Calculated properties

Task: estimate the PBEsol result for C15 LaRu2 (space group Fd-3m).
Answer: lattice constant a 7.601 Å
Measurements on LaRu2 (Fd-3m) find a = 7.702 Å (cubic Laves phase, MgCu2 type).

Task: estimate the G0W0@PBE result for RbSc(SeO3)2 (space group P63mc) (on the r2SCAN structure).
Answer: calculated bandgap 7.13 eV
When it is measured, the optical gap is 4.9 eV (298 K, UV-vis diffuse reflectance).

Q: What does SCAN give for hexagonal BaMnO3 (space group P63mc) (remark: in its own antiferromagnetic order)?
A: The magnetization M is 0.00 μB per atom.

Q: What does SCAN give for rock-salt TiN (space group Fm-3m)?
A: The E_form is -1.96 eV per atom.
As measured, it has a formation enthalpy of -336.2 kJ/mol (B1, 298 K).